Simulation summary

Within r2SCAN, double perovskite Sr2AlTaO6 in Fm-3m is found to have an energy released on reacting with solid Si of 0.69 eV per Si atom and a relative mass increase Δm/m_0 for the first Si uptake step of 10.8 %.

As measured, BiSeI (Pnma) has a smallest direct gap of 1.39 eV (film, room-temperature photoluminescence peak) and a density of 7.16 g/cm³ (298 K, X-ray). bismuth selenide iodide in P3m1 was studied in HSE06+D3, where its calculated direct band gap equals 1.95 eV, its density ρ equals 7.09 g cm⁻³ and its formation energy ΔE_cp relative to the most competing phases equals 25 meV per atom.

Mn2TlSbTe in Cmcm was studied in r2SCAN, where its maximum spin polarization of the current over all directions equals 0.0 %, its largest altermagnetic splitting between spin-up and spin-down bands equals 0.00 eV, its avg. altermagnetic splitting ΔE_avg equals 0.000 eV and its stabilization energy of the best altermagnetic state over the best non-altermagnetic state equals -72.6 meV per magnetic atom.

Within r²SCAN+U+rVV10, W2O3F6 in C2 is found to have a cell volume per atom of 12.8 Å^3/atom.

Within PBE, BaAg2Al2 in I4/mmm is found to have a density ρ of 5.55 g cm⁻³, a formation energy ΔE_cp relative to the most competing phases of 67 meV per atom, a cohesive energy of 2.99 eV atom⁻¹ and a total density of states (TDOS) at E_F of 0.55 per eV per atom.

K2NaMoO3F3 in P42nm was studied in r2SCAN, where its density ρ equals 3.40 g cm⁻³, its formation energy ΔE_cp relative to the most competing phases equals 57 meV per atom and its cohesive energy equals 4.56 eV atom⁻¹.

BaLaNiCoO6 in R-3 was studied in r²SCAN+U, where its net magnetic moment μ equals 0.10 μ_B/atom.

Within HSE06, barium hexachloroplatinate(IV) in P6_3/m is found to have a calculated energy band gap of 2.97 eV.

Pb4SbF11 in I4 was studied in r²SCAN with spin-orbit coupling, where its valence-band-edge valley splitting calculated with r²SCAN equals 1 meV.

Within r2SCAN, PuPtAs in P6_3/mmc is found to have a formation energy per atom of -1.21 eV atom⁻¹.

Tb2NH3 in Pn-3m was studied in PBE, where its density ρ equals 7.29 g cm⁻³, its formation energy ΔE_cp relative to the most competing phases equals 151 meV per atom and its total density of states (TDOS) at E_F equals 0.02 per eV per atom.

Chinese purple in P4/mmm was studied in r2SCAN, where its maximum local magnetic moment equals 0.67 μ_B, its μ_0M_s equals 0.00 T and its energy gain of the FM state over the most stable alternative spin configuration equals -8 meV per magnetic atom.